crystal & space group & system & method & remark & result & measured \\
\hline
monoclinic InScTl$_2$Se$_4$ & P2/m, monoclinic & - & DFT-HSE06 & - & theoretical band gap 0.00 eV & - \\
tetragonal Pb$_2$ZnF$_6$ & I4/mmm, tetragonal & - & DD-r2SCANH & - & theoretical band gap 6.89 eV & - \\
rhombohedral NbSiC$_2$ & R3m, rhombohedral & - & rev-vdW-DF2 & - & density of states within about 0.2 eV of the Fermi level 0.554 states/eV per atom; mean Fermi velocity 2.968 10⁵ m/s & - \\
pyrophyllite dehydroxylate (Al$_2$Si$_4$O$_{11}$) & - & - & r2SCAN+D3(BJ) & - & energy of formation -3.13 eV/atom & - \\
CrCo4Ga3 & P4/mmm & at 12 GPa & DFT-PBEsol & - & lattice constant a 2.793 Å; lattice constant c 11.10 Å; density 9.531 g/cm³; mean distance to the nearest neighbour 2.406 Å; shortest distance from Cr to its first shell of neighbours 2.383 Å; longest distance from Cr to its first shell of neighbours 2.383 Å & - \\
monoclinic MnRu$_5$Sn$_6$ & C2/m, monoclinic & - & SevenNet-l3i5 (machine-learned potential) & - & lowest optical phonon at the zone centre (negative if imaginary) 41.71 cm⁻¹ & - \\
monoclinic Cu$_2$CdSiSe$_3$Te & Cm, monoclinic & - & PBEsol+U & - & mean electron mass 0.10 m_e & - \\
Sn2WMoSe8 & P3m1 & +4.5% shear strain between [0001] and [1-100] & rev-vdW-DF2 & - & mean distance to the nearest neighbour 2.641 Å; shortest distance from Se to its first shell of neighbours 2.590 Å; longest distance from Se to its first shell of neighbours 2.794 Å & - \\
monoclinic LaV$_2$O$_6$ & C2/m, monoclinic & - & DFT-PBEsol & - & shortest distance from V to its first shell of neighbours 1.643 Å; longest distance from V to its first shell of neighbours 1.960 Å & - \\
triclinic Bi$_2$SO$_5$ & P1, triclinic & - & DFT-PBEsol & without LO-TO splitting & top optical phonon 941 cm-1 & - \\
orthorhombic Hf$_8$Co$_3$Cu & C222, orthorhombic & - & r2SCAN-L & - & density of states within about 0.4 eV of the Fermi level 1.075 states/eV per atom & - \\
monoclinic Ag$_2$HgSiSe$_3$Te & Cm, monoclinic & ε$_{biax}$ = +1.5% in the (010) plane & DFT-HSE06 & - & theoretical band gap 0.71 eV & - \\
W8Zn & I4/mmm & - & PET-OMat-S (machine-learned potential) & - & bulk modulus 256 GPa & - \\
La4RuAg2 & C2/m & at 6 GPa & r2SCAN+SOC & - & volume 24.5 Å³/atom & - \\
Zr5NiZn4 & P4/mmm & +0.8% biaxial strain in the (001) plane & DFT-PBEsol & doubtful: the average over energy may be far from the value at the Fermi level itself, and can even change the other way & density of states within about 0.2 eV of the Fermi level 0.753 states/eV per atom & - \\
monoclinic SbTeSe$_3$ & P2$_1$/m, monoclinic & - & PET-OMat-S (machine-learned potential) & doubtful: it relaxed to a cell whose proportions differ from the given one's by over 8% & volume 31.9 Å³/atom & - \\
tetragonal MnNiPt$_6$ & I4/mmm, tetragonal & - & MACE-MPA-0 (machine-learned potential) & - & shear modulus (Hill average) 77.71 GPa; Young's modulus (Hill average) 210.7 GPa; elastic constant C11 315.1 GPa; elastic constant C12 221.1 GPa; elastic constant C13 201.4 GPa; elastic constant C33 311.3 GPa & - \\
Ba3AsClBr2 & P4/mmm & - & PET-OMat-S (machine-learned potential) & - & shear modulus (Hill average) 15.56 GPa; Young's modulus (Hill average) 38.78 GPa; elastic constant C11 63.41 GPa; elastic constant C12 7.25 GPa; elastic constant C13 6.70 GPa; elastic constant C33 60.92 GPa & - \\
cubic ErOH & F-43m, cubic & - & MACE-MPA-0 (machine-learned potential) & - & volume 11.4 Å³/atom & - \\
orthorhombic Ta$_3$C & Cmcm, orthorhombic & - & DFT-r2SCAN & - & energy of formation -0.15 eV/atom & - \\
monoclinic Sr$_4$Ca$_2$SnGeSe$_8$ & C2/m, monoclinic & +1.2% [001]/[010] shear strain & DFT-HSE06 & - & theoretical band gap 2.29 eV & - \\
InSbSeTe2 & R3m & at 2 GPa & rev-vdW-DF2 & - & reflectance at 589 nm 60.43 %; refractive index at 589 nm 4.537; extinction coefficient at 589 nm 3.900; refractive index at 193 nm 1.397; extinction coefficient at 193 nm 1.641 & - \\
orthorhombic Cr$_3$Ir & Immm, orthorhombic & - & DFT-PBEsol & - & volume 12.0 Å³/atom & Cr3Ir (Pm-3n): volume 12.85 Å³/atom (diffraction) \\
triclinic BaSbH & P1, triclinic & - & AM05 & doubtful & hole mass (harmonic mean over directions) 0.541 m_e & - \\
cubic Ba$_2$WInO$_6$ & Fm-3m, cubic & - & DFT (LDA) & doubtful: the average over energy may be far from the value at the Fermi level itself, and can even change the other way & density of states within about 0.2 eV of the Fermi level 0.776 states/eV per atom & - \\
tetragonal BaMoSe$_4$ & I4$_1$/a, tetragonal & - & LAK & doubtful: it includes the strain energy of another functional's geometry & energy of formation -0.98 eV/atom & - \\
tetragonal K$_3$CrO$_8$ & I-42m, tetragonal & - & PBEsol+SOC & - & net moment 0.08 μB/atom & - \\
orthorhombic La$_2$AgAuSn$_4$ & Amm2, orthorhombic & - & DFT-PBEsol & - & lowest optical phonon at the zone centre (negative if imaginary) 37.77 cm⁻¹ & - \\
tetragonal Ag$_2$ZnSiTe$_4$ & I-4, tetragonal & - & DFT-PBEsol & - & theoretical band gap 0.59 eV & - \\
FePdNi & Imm2 & - & PBEsol+DMFT & - & largest lasting moment of a d shell in the paramagnet 2.612 μB; largest instantaneous moment of a d shell 2.810 μB & - \\
tetragonal Ni$_7$Al & I4/mmm, tetragonal & - & DFT-PBEsol & - & lattice constant a 3.488 Å; lattice constant c 13.96 Å; density 8.558 g/cm³; mean distance to the nearest neighbour 2.443 Å & - \\
hexagonal Sb$_3$Te$_4$ & P6$_3$/m, hexagonal & - & HSEsol & - & volume 32.1 Å³/atom & - \\